First-principles data

Measurements on SiO2 (rutile (stishovite), P42/mnm) find a highest zone-centre phonon of 967 cm⁻¹ (Raman scattering). Calculations on orthorhombic tridymite (silica) [C222_1] with PBEsol (remark: without LO-TO splitting) yield a top optical phonon of 1239 cm⁻¹.

Calculations on Ti2AgCu intermetallic [P4mm] with MACE-MPA-0 (machine-learned potential) (remark: without LO-TO splitting) yield a top optical phonon of 280 cm⁻¹.

In the lab, TiSnO3 (R-3) shows a highest zone-centre phonon of 706 cm⁻¹ (powder, 300 K, Raman). Calculations on cubic TiSnO3 [Pm-3m] with MACE-MPA-0 (machine-learned potential) (remark: without LO-TO splitting) yield a top optical phonon of 464 cm⁻¹.

Measurements on SiC (F-43m) find a highest zone-centre phonon of 797.5 cm⁻¹ (3C (zinc blende), 292 K, FTIR reflectance). Calculations on 3C-SiC [F-43m] with PBEsol (remark: without LO-TO splitting) yield a top optical phonon of 788 cm⁻¹.

With PBEsol, we obtain for 2H-copper scandium oxide (remark: without LO-TO splitting) a top optical phonon of 740 cm⁻¹.

Calculations on ordered CdS0.5Te0.5 [P-4m2] (+1.5% biaxial strain in the (110) plane, other dimensions held) with Stillinger-Weber (force field) (remark: without LO-TO splitting) yield a top optical phonon of 353 cm⁻¹.

Calculations on lanthanum yttrium oxide [P-3m1] (+1% biaxial strain in the (10-10) plane) with r²SCAN (remark: without LO-TO splitting) yield a top optical phonon of 545 cm⁻¹.

With PBE, we obtain for ordered Sn0.5Ge0.5 [P6_3mc] (remark: without LO-TO splitting) a top optical phonon of 225 cm⁻¹.